Crystal & Space group & System & lab value & Theory & IP [eV] \\
\hline
wurtzite InP & P63mc & (11-20) surface, 6.3 Å film & InP (phase not stated): ionisation energy 5.69 eV (photothreshold) & r2SCAN meta-GGA & 5.7 \\
antiferrodistortive O$_{3}$SrTi(100) surface & - & 11.1 Å film & O3SrTi (cubic perovskite, Pm-3m): ionisation energy 7.5 eV ((001) face, photoelectron spectroscopy) & HSE03 & 7.0 \\
Sn2AsBr & Pmn21 & sheet, 2 layers & - & rev-vdW-DF2 & 5.3 \\
OSn & Pmn2$_{1}$, no. 31 & two-dimensional crystal, 3 layers & OSn (P4/nmm): ionisation energy 4.65 eV (film, p-type, measured in air, photoelectron spectroscopy in air) & PBE+D3(BJ) & 5.0 \\
PbSe & Cmcm & sheet, 3 layers & - & DFT (PBE) & 4.4 \\
PbSSnTe(010) surface & Cm, no. 8 & 6.6 Å film & - & r2SCAN meta-GGA & 4.5 \\
PbSe$_{5}$Sn$_{4}$(100) surface & I4/mmm, no. 139 & 4.3 Å film & - & DFT (PBE) & 4.8 \\
Bi$_{2}$GeTe$_{4}$ & R$\bar{3}$m, no. 166 & two-dimensional crystal, 2 layers & - & HSEsol & 5.4 \\